Simulation summary

Within revM06, CaHf₂O₇Zr (space group C2) (+2% equibiaxial strain in (001), other strain components zero) is found to have a theoretical direct gap Eg,dir of 7.732 eV. Al₃GaN₄ (space group R3̄m) was studied in WC, where its theoretical direct gap Eg,dir equals 3.859 eV. Experimentally, Al3GaN4 (alloy, P63mc) has a band gap of 5.2 eV (film, doped, 295 K, photoluminescence). In3AlP3As (space group Amm2) was studied in LDA, where its theoretical direct gap Eg,dir equals 0.844 eV. Within AM05, HfMgN₂ (space group I4̄2d) is found to have a theoretical direct gap Eg,dir of 2.541 eV. Within r²SCAN, Mg2Cd3Te5 (space group I-4m2) (+2.4% uniaxial strain along [100], other dimensions held) is found to have a theoretical direct gap Eg,dir of 1.668 eV. In experiments on Cd0.6Mg0.4Te (alloy, F-43m), the band gap is 2.35 eV (film, 5 K). HP3-S₂Si was studied in r²SCAN, where its theoretical direct gap Eg,dir equals 3.705 eV. Within HSE06+D3(BJ), PtS₃Te₃Zr₂ (space group Cm) is found to have a theoretical direct gap Eg,dir of 0.481 eV. Sc2GaN3 (space group P2/m) (on the lattice of Sc2AlN3) was studied in HSEsol, where its theoretical direct gap Eg,dir equals 1.570 eV.